Calculated properties

tetragonal BrPZn2 in I-42d, uniaxially strained by -1% along [001] by r2SCAN meta-GGA (remark: without LO-TO splitting) => top zone-centre optical mode 413 1/cm
Ca4AsP11 in P1 by r2SCAN+D4+SOC => average electron effective mass 0.50 m_e
orthorhombic AlGaRu in Cmcm by HSE06 hybrid DFT => formation energy from the elements -0.69 eV/atom
TiAl3-type Pd3Ta, +3% (001) biaxial strain by TM => average volume per atom 15.5 Å³ per atom [measured: unstrained Pd3Ta (I4/mmm): volume 15.01 Å³/atom (diffraction)]
monoclinic GeAs in C2/m by rVV10 => average volume per atom 24.6 Å³ per atom
monoclinic Al3GaN4 in C2/m, -3% (001) biaxial strain by PET-OMat-S (machine-learned potential) => E_strain 27.22 meV per atom, mean in-plane stress σ∥ (positive = tensile) -17.47 GPa
Mg3CdB8 in P6/mmm by DFT-LDA => electronic density of states near the Fermi level (within about 0.4 eV) 0.216 states/eV per atom
CdTlAsSe in R3m by TPSS => calculated Eg 0.00 eV
tetragonal Ag2Cu4Pt in I4/mmm by r2SCAN meta-GGA => formation energy from the elements 0.11 eV/atom
monoclinic ClCs5F4 in C2/m by DFT (PBEsol) => formation energy from the elements -2.51 eV/atom
tetragonal CdCs2O4Zr in I-4 by optB86b-vdW (remark: doubtful: it includes the strain energy of another functional's geometry) => formation energy from the elements -2.24 eV/atom
cubic NiRu in Pm-3m, fixed NiMn cell by r2SCAN meta-GGA => electronic density of states near the Fermi level (within about 0.2 eV) 1.138 states/eV per atom, average band velocity magnitude at EF 4.452 10⁵ m/s, maximum site-projected spin moment 0.000 μB